DFT results

Q: What does PBE give for ordered ZnS₀.₈Se₀.₂ [R3m, no. 160]?
A: The cell parameter a is 3.892 Å, the c-axis lattice parameter is 47.68 Å, the density ρ is 4.255 g/cc and the ⟨d_NN⟩ is 2.367 Å.

Q: What does PBEsol give for Ta₄WVC₆ [P3m1, no. 156] (-1.2% (0001) biaxial strain)?
A: The calculated band gap is 0.0 eV.

Q: What does GW (G0W0@PBE) give for ordered In₀.₅Al₀.₅P₀.₅As₀.₅ [P3m1, no. 156] (under uniaxial strain of +1.5% in the [11-20] direction)?
A: The calculated E_g (direct) is 1.034 eV.

Q: What does HSE06@PBE give for BC2P [Pmm2]?
A: The calculated band gap is 1.0 eV.

Task: estimate the PBEsol result for Rb2PdF6 [Fm-3m] (-1% biaxial strain in the (001) plane).
Answer: static dielectric constant ε_0 6

Q: What does PET-OMat-S (machine-learned potential) give for Al₆PNAs₄ [Pmm2, no. 25]?
A: The lowest optical phonon frequency at Γ (imaginary shown as negative) is 70.98 cm⁻¹.

Q: What does PBE give for calcite-type scandium borate?
A: The density ρ is 3.364 g/cc, the ⟨d_NN⟩ is 1.538 Å, the cell parameter a is 4.792 Å, the c-axis lattice parameter is 15.46 Å and the mean distance between the scandium site and the 6 closest atoms is 2.143 Å.
When it is measured, the density is 3.45 g/cm³ (calcite type) and a = 4.759, c = 15.321 Å (calcite type).

Q: What does PBE+D3(BJ) give for CdGa₂HfO₆ [P-3m1, no. 164]?
A: The density ρ is 7.318 g/cc, the ⟨d_NN⟩ is 1.980 Å, the cell parameter a is 3.441 Å, the c-axis lattice parameter is 11.65 Å and the mean distance between the hafnium site and the 6 closest atoms is 2.135 Å.

Q: What does PBE give for BaPbTeSe [R3m] (-0.5% uniaxial strain along [0001])?
A: The strain energy is 0.104 meV/atom and the uniaxial stress σ (positive in tension) is -0.166 GPa.

Q: What does PBEsol give for Zr4WSi5 [R-3m] (at 4 GPa)?
A: The atomic volume is 18 Å³/atom.

Q: What does PBEsol give for NaLaMn2O6 [P4/mmm] (+0.8% uniaxial strain along [110]) (remark: not the ground state)?
A: The magnetization M is 0.6 μB/atom.

Task: estimate the PBE result for MgAg₃ [P6₃/mmc, no. 194].
Answer: atomic volume 18 Å³/atom
Measurements on MgAg3 (Pm-3m) find a volume of 17.34 Å³/atom (diffraction).